{"compound": "wurtzite gallium mononitride", "space_group": "P63mc", "method": "r²SCAN", "average volume per atom [Å3/atom]": 11, "lab value": "volume = 11.52 Å³/atom (diffraction)"}
{"compound": "SnSi2", "space_group": "Imma", "method": "GFN1-xTB (tight binding)", "average volume per atom [Å3/atom]": 25}
{"compound": "Ca2SrBaO8", "space_group": "C2/m", "method": "GGA-PBEsol", "average volume per atom [Å3/atom]": 14}
{"compound": "Ge4SSe2Te", "space_group": "Cmmm", "method": "GGA-PBEsol", "average volume per atom [Å3/atom]": 22}